Computed values

3R-tantalum carbosulfide by rVV10 -> heat of formation -0.99 eV atom⁻¹
CaS2 (calcium disulfide) (space group #140) by rSCAN -> reciprocal of the direction-averaged inverse hole effective mass 0.467 m_e
PbCr2O6 (space group #162) by DFT-r2SCAN -> magnetization M 0.24 Bohr magnetons per atom
rock-salt cadmium oxide, -1.6% [001] uniaxial strain by PET-OMat-S (machine-learned potential) (remark: without LO-TO splitting) -> highest optical phonon frequency at Γ 275 1/cm; vs experimental value: unstrained CdO (rocksalt, Fm-3m): highest zone-centre phonon 262 cm⁻¹ (infrared measurements)
Al2SSe2 (space group Imm2) by DFT-r2SCAN -> volume per atom 24.4 Å3/atom
CsRbC2N2 (space group Pmm2) by DFT-PBEsol -> volume per atom 28.2 Å3/atom
LiAgAl2Se4 (space group #121), [110], [001] shear strain component = +3.6% by DFT-PBEsol -> strain energy 1.826 meV per atom, shearing stress (τ) 0.699 GPa
InGa4P2As3 (space group #160), under biaxial strain of +2.4% in the (0001) plane by DFT-HSE06 -> lowest optical phonon frequency at Γ (imaginary shown as negative) 44.83 1/cm
AlInSi2S6 (space group #8), uniaxial strain ∥ [100]: +2.4%, transverse dimensions constant by rVV10 -> lowest optical phonon frequency at Γ (imaginary shown as negative) 57.28 1/cm
TaB2 (tantalum diboride) (space group #166) by DFT-PBEsol -> ΘD (elastic) 617.7 K; vs experimental value: TaB2 (P6/mmm): Debye temperature 452 K (calorimetric, low-temperature heat capacity)
wurtzite boron phosphide (space group #186), under biaxial strain of +1.5% in the (11-20) plane by DFT-PBEsol -> volume per atom 11.8 Å3/atom; vs experimental value: unstrained BP (F-43m): volume 11.68 Å³/atom (diffraction)
GaAl3N3P (space group #38) by DFT-HSE06 -> calculated energy gap 0.32 eV